{"compound": "TaS2", "system": "sheet", "method": "PBEsol", "remark": "without LO-TO splitting", "top optical phonon [cm⁻¹]": 378}
{"compound": "hexagonal Mn2CuCoGe2", "space_group": "P-6m2", "system": "uniaxial strain ε = +1.6% along [1-100]", "method": "PBEsol", "density of states within about 0.2 eV of the Fermi level [states/eV per atom]": 0.726, "spin polarisation near the Fermi level [%]": -13.97, "largest spin moment on one atom [μB]": 2.832}
{"compound": "hexagonal ordered In0.5Ga0.5S", "space_group": "P63mc", "method": "LDA", "remark": "doubtful: it includes the strain energy of another functional's geometry", "energy of formation [eV per atom]": -0.7}
{"compound": "Ba2PbNbO6", "space_group": "P4/mmm", "method": "r2SCAN", "energy of formation [eV per atom]": -2.7}
{"compound": "InGa3Se3S", "space_group": "P3m1", "method": "r2SCAN+rVV10", "hole mass (harmonic mean over directions) [m_e]": 0.339, "shear modulus (Hill average) [GPa]": 18.79, "Young's modulus (Hill average) [GPa]": 46.99, "elastic constant C11 [GPa]": 96.58, "elastic constant C12 [GPa]": 27.96}
{"compound": "HfWO5", "space_group": "Pmn21", "system": "-1.5% uniaxial strain along [001]", "method": "r2SCAN", "lattice constant a [Å]": 3.859, "lattice constant b [Å]": 3.939, "lattice constant c [Å]": 13.01, "density [g/cm³]": 7.429, "mean distance to the nearest neighbour [Å]": 1.885, "shortest distance from W to its first shell of neighbours [Å]": 1.760}
{"compound": "monoclinic ScNbP2Cl2", "space_group": "Pm", "system": "in the unit cell of ScNbP2Br2", "method": "HSE06", "computed smallest direct gap [eV]": 1.589}
{"compound": "Mg2TiSnO6", "space_group": "R3", "system": "-3.6% biaxial strain in the (10-10) plane", "method": "LDA+U", "mean electron mass [electron masses]": 0.69}
{"compound": "tetragonal LaFe2Ge2", "space_group": "I4/mmm", "method": "TPSS", "computed band gap [eV]": 0.0, "experiment": "band gap = 0 eV (a metal, no gap)"}
{"compound": "tetragonal Pb2HfNbO6", "space_group": "P4/mmm", "system": "biaxial ε_∥ = -0.75%, (001) plane", "method": "PBEsol", "computed band gap [eV]": 0.0}
{"compound": "rhombohedral ordered Hf0.5Zr0.5C", "space_group": "R-3m", "system": "biaxial ε_∥ = +1%, (0001) plane", "method": "PBE", "volume [Å³ per atom]": 13}
{"compound": "orthorhombic Mn5FeSn2", "space_group": "Amm2", "system": "P = 15 GPa", "method": "r2SCAN", "remark": "doubtful", "density of states within about 0.2 eV of the Fermi level [states/eV per atom]": 0.677, "spin polarisation near the Fermi level [%]": 11.01}